[QSGW] KLiMgSe2 (space group I-4m2, No. 119): calculated band gap = 4.62 eV
[DFT-HSE06] CaGa3Al4 (space group P4/mmm, No. 123): calculated band gap = 0.00 eV
[PBE0] chalcopyrite ZnGeP2 (space group I-42d): calculated band gap = 2.62 eV; vs experiment: band gap 2.2 eV (chalcopyrite, 298 K)
[DFT-r2SCAN] Na2LiLu3S6 (space group C2/m, No. 12): calculated band gap = 2.62 eV
[SCAN+rVV10] PrCoCuB2 (space group F222, No. 22): calculated band gap = 0.00 eV
[DFT-HSE06] ScPt2Zn (space group Fmmm, No. 69): calculated band gap = 0.00 eV
[DFT-r2SCAN] Li3MoO3F3 (space group R3, No. 146): calculated band gap = 4.45 eV
[DFT-HSE06] NbTi3Sb2P2 (space group P3m1), -1.5% uniaxial strain along [0001]: calculated band gap = 0.00 eV
[HSE03] Ir2Cu2Rh (space group C2/m, No. 12): calculated band gap = 0.00 eV
[DFT-HSE06] calcium disulphide (CaS2) (space group I4/mcm, No. 140), fixed BaS2 cell: calculated band gap = 2.14 eV
[DFT-HSE06] Tl2Ga2S2TeSe (space group Pm): calculated band gap = 0.84 eV
[LAK] Ca2Sn2SiP (space group P4mm, No. 99): calculated band gap = 0.00 eV
[GW (G0W0@r²SCAN)] In2Al3GaAs4P2 (space group Cm, No. 8), at 1 GPa: calculated band gap = 1.51 eV
[WC] LaSb2O4I (space group P4/mmm, No. 123): calculated band gap = 0.59 eV
[SOGGA] Ba2SrCa (space group Imm2, No. 44): calculated band gap = 0.00 eV
[RS-DDH] Sr3TiSn2O9 (space group P-3m1): calculated band gap = 5.35 eV
[vdW-DF2] MgHf3ZrZn (space group I4/mmm, No. 139): calculated band gap = 0.00 eV
[DFT-HSE06] Nb2Ru (space group P-3m1): calculated band gap = 0.00 eV
[HISS] Ge6SiC (space group R3m, No. 160), +1% uniaxial deformation along [0001]: calculated band gap = 0.00 eV
[BLYP] PbPtS3Se (space group C2/m, No. 12) (remark: doubtful: the gap is so narrow that the bands may be crossed or inverted): calculated band gap = 0.06 eV
[WC] Ti2Pd2GeSi (space group R3m, No. 160): calculated band gap = 0.70 eV
[DFT-r2SCAN] Ba2Cu2Cd2S5 (space group C2/m, No. 12), +2% uniaxial deformation along [001]: calculated band gap = 1.48 eV; vs experiment: unstrained Ba2Cu2Cd2S5 (C2/m): band gap 2.21 eV (UV-vis diffuse reflectance)
[HISS] monochlorogermane (GeH3Cl) (space group Cmc21, No. 36), at 3 GPa: calculated band gap = 6.56 eV
[RS-DDH] hafnium trisulphide (HfS3) (space group P21/m, No. 11): calculated band gap = 2.06 eV; vs experiment: band gap 1.95 eV
[GW (G0W0@PBEsol)] Ca2BiSbO6 (space group R3, No. 146): calculated band gap = 3.81 eV
[DFT-HSE06] CaMg2AsBi (space group P3m1, No. 156): calculated band gap = 1.18 eV
[PBE0] cubic aluminium nitride (space group F-43m, No. 216), +1.5% uniaxial deformation along [111]: calculated band gap = 5.23 eV; vs experiment: unstrained AlN (zincblende, F-43m): band gap 5.4 eV (indirect)
[DFT-r2SCAN] RbBiSeTe (space group R3m, No. 160), fixed RbBiSTe cell: calculated band gap = 1.57 eV
[ωB97X] Rb2NaP (space group P63/mmc): calculated band gap = 4.63 eV
[RS-DDH] MgCd5Se6 (space group C222, No. 21): calculated band gap = 1.97 eV
[TM] ScPt2Al (space group P63/mmc), on the lattice of ScPt2Sn: calculated band gap = 0.00 eV
[r²SCANh] ZnIn2TiO6 (space group R3, No. 146), -4.5% strain along [0001], no Poisson relaxation: calculated band gap = 3.79 eV